Simulation summary

* CuCdHgAlSe4 [I-4]: DFT (PBEsol) average volume per atom 24.6 Å³/atom
* U2O2Cl5 [Cmmm]: r2SCAN meta-GGA magnetization M 0.33 μB per atom
* TaCl4 [C2/m]: r2SCAN+rVV10 calculated width of the largest electronic gap close to EF 1.373 eV, calculated energy of the lowest unoccupied state relative to the highest occupied state 1.373 eV
* YLuZr2Co2Ni2Al2 [Pmm2]: r2SCAN meta-GGA E_form -0.43 eV atom⁻¹
* LaIr2O6 [P-31m]: DFT (PBEsol) E_form -1.53 eV atom⁻¹
* TaWC2 [P-6m2], (11-20) surface, 5.9 Å film: r2SCAN meta-GGA surface energy γ 3.31 J/m2
* Cu3Au-type NbIr3, Pb incorporated on the Ir sublattice (Pb_Ir), on 1 of 24 sublattice sites: HSE06 hybrid DFT electronic DOS in a window of about ±0.4 eV centered on the Fermi energy 0.277 states/eV per atom
* Sr2SnO4 [P4_2/ncm], P incorporated on the Sn sublattice (P_Sn), on 1 of 4 sublattice sites: HSEsol calculated width of the largest electronic gap close to EF 2.875 eV, calculated energy of the lowest unoccupied state relative to the highest occupied state 0.000 eV; vs experiment: undoped Sr2SnO4 (Cmce): optical gap = 4.6 eV (roughly, at an unstated temperature, by optical absorption)
* CdAt2 [R-3m]: PET-MAD-S 1.6+D3(BJ) (machine-learned potential) bulk modulus 18 GPa
* Cu3Au-type Pt3In: SOGGA11 electronic DOS in a window of about ±0.4 eV centered on the Fermi energy 0.701 states/eV per atom
* Sr4Cu3NiGe2Si2 [Fmm2]: r2SCAN meta-GGA mass per unit volume 5.073 g cm⁻³, average nearest-neighbor distance ⟨dNN⟩ 2.656 Å, cell length a 8.602 Å, b 8.616 Å, unit-cell edge length c 14.15 Å, average nearest-neighbor distance around Ni (CN = 4) 2.425 Å
* Ca2AuCu [P4/mmm], neutral Ca monovacancy (V_Ca), 32-atom host supercell, chemical potentials taken from the elemental phases: DFT (PBEsol) E_f 2.07 eV